Computed values

[DFT (r2SCAN)] Tc2BH (Cmcm): V/N = 9.0 Å³/atom
[r²SCAN+D4] BN9 (R3): density ρ = 1.39 g/cc, ΔE vs. competing phases = 725 meV per atom
[DFT (PBEsol)] AcCuPb intermetallic (P6_3/mmc): net magnetic moment μ = 0.00 μB per atom
[DFT (r2SCAN)] potassium gallium tin oxide (KGa5Sn8O16) (I-4): calculated EP at the smallest direct gap = 1.09 eV
[DFT (r2SCAN)] CsGa2AsS2 (P-4m2): V/N = 25.3 Å³/atom
[DFT (r2SCAN)] ordered Hg0.2Zn0.8O (C2/c): heat of formation = -1.36 eV atom⁻¹
[hybrid DFT (HSE06)] Ca5P3H (P63/mcm): calculated minimum direct band gap = 1.41 eV, density ρ = 2.53 g/cc, ΔE vs. competing phases = -36 meV per atom
[DFT (r2SCAN)] barium praseodymium zinc sulfide (BaPr2Zn4S8) (P2/m): V/N = 25.4 Å³/atom
[DFT (r2SCAN)] thorium iridium boride (ThIr3B2) (P6/mmm): average C_abs/V of a small sphere in water (λ = 700–1350 nm) = 3.2 μm² per μm³, average C_abs/V of a small sphere in water (λ = 400–700 nm) = 14.1 μm² per μm³
[DFT (r2SCAN)] thallium tetrafluoroaluminate (I4/mcm): V/N = 13.7 Å³/atom; vs experimental value: volume 14.11 Å³/atom (diffraction)
[linear response in PBEsol] BaNF (C2/m): EPC constant λ = 0.20
[DFT (r2SCAN)] HfTe3 (C2/m): hyperbolic bandwidth = 0.79 eV, CIELAB chroma = 4, CIE 1976 lightness (L*) = 73, CIELAB red–green component = -3, b* = 1, smallest eigenvalue of the plasma frequency tensor = 0.33 eV